PbNa<sub>2</sub>O<sub>2</sub> in No. 15 by revPBE -> electron effective mass 0.72 electron masses
ordered In<sub>0.5</sub>Ga<sub>1.5</sub>O<sub>3</sub> in No. 8 by GFN1-xTB (tight binding) -> volume 12 Å³ per atom
TaLuO<sub>4</sub> in No. 13 by GGA-PBE (remark: doubtful) -> hole mass (harmonic mean over directions) 2.109 m_e
rutile HfO2 in P42/mnm, started as rutile by r²SCAN -> energy relative to the Pa-3 structure -114.7 meV/atom
Cu3Bi in Fm-3m by GGA-PBE -> volume 17 Å³ per atom
ZrVN2 in P-3m1 by GGA-PBE -> density of states within about 0.2 eV of the Fermi level 0.556 states/eV per atom, mean Fermi velocity 2.971 10⁵ m/s, spin polarisation near the Fermi level 26.96 %, largest spin moment on one atom 0.926 μB
NiPdPtFe in No. 25, (001)-plane biaxial strain: +1.2% by GGA-PBE -> density of states within about 0.4 eV of the Fermi level 0.975 states/eV per atom, spin polarisation near the Fermi level -54.13 %, largest spin moment on one atom 3.176 μB, energy relative to the unstrained cell 2.476 meV/atom, mean in-plane stress, positive in tension 2.419 GPa
MoSeTe in No. 186, (0001)-plane biaxial strain: -0.8% by LDA -> energy relative to the unstrained cell 1.843 meV/atom, mean in-plane stress, positive in tension -1.621 GPa
Pb<sub>3</sub>Ge<sub>2</sub>Sn in No. 156 by PET-MAD-S 1.6 (machine-learned potential) -> volume 34 Å³ per atom
GaI3O9 in P63 by LDA (remark: doubtful: it relaxed to a cell whose proportions differ from the given one's by over 8%) -> formation energy -0.6 eV per atom
SnGe in P63/mmc, at 4.5 GPa by GGA-PBE -> density 6.915 g/cm³, mean distance to the nearest neighbour 2.857 Å, shortest distance from Sn to another atom 2.857 Å
YPd2Si2 in I4/mmm by GGA-PBE -> volume 17 Å³ per atom
Sb<sub>2</sub>SeTe<sub>2</sub>, atomically thin sheet, biaxial in-plane strain ε = -3% by GGA-PBEsol -> mean distance to the nearest neighbour 2.910 Å, height between the outermost atoms 7.446 Å, shortest distance from Se to its first shell of neighbours 2.777 Å, longest distance from Se to its first shell of neighbours 2.777 Å
NaCoBiO4 in P4322 by PBE+U -> magnetic moment 0.2 μB per atom
O3-CrNaO<sub>2</sub> in No. 166, fixed NaMoO<sub>2</sub> cell by GGA-PBEsol -> largest spin moment on one atom 2.364 μB
Al<sub>2</sub>Ag<sub>3</sub>Ni<sub>3</sub> in No. 25, (001)-plane biaxial strain: +1% by LDA -> density of states within about 0.2 eV of the Fermi level 0.535 states/eV per atom, energy relative to the unstrained cell 1.712 meV/atom, mean in-plane stress, positive in tension 2.006 GPa
cubic BaTiO3 in Pm-3m by PW91+U -> electron effective mass 0.66 electron masses; vs experiment: BaTiO3 (P4mm): electron mass 6.5 m_e
HfTa3Nb2N6 in P3m1 by r2SCAN+SOC (remark: doubtful: it includes the strain energy of another functional's geometry) -> formation energy -1.2 eV per atom
ordered Ge<sub>0.125</sub>Si<sub>0.875</sub>C in No. 160 by GGA-PBEsol -> calculated band gap 1.4 eV
WNbO<sub>5</sub> in No. 107 by CHGNet 0.3.0 (machine-learned potential) -> lowest optical phonon at the zone centre (negative if imaginary) -176.9 cm⁻¹
S in No. 154 by GGA-PBEsol (remark: doubtful) -> volume 24 Å³ per atom; vs experiment: S (Fddd): volume 25.32 Å³/atom (diffraction)
PbSi<sub>9</sub> in No. 119 by GGA-PBEsol (remark: doubtful) -> density of states within about 0.2 eV of the Fermi level 0.083 states/eV per atom
WNi in R-3m by GGA-PBE -> density of states within about 0.2 eV of the Fermi level 1.082 states/eV per atom, mean Fermi velocity 4.273 10⁵ m/s
HfPtSe4 in P-3m1 by rev-vdW-DF2 -> formation energy -0.9 eV per atom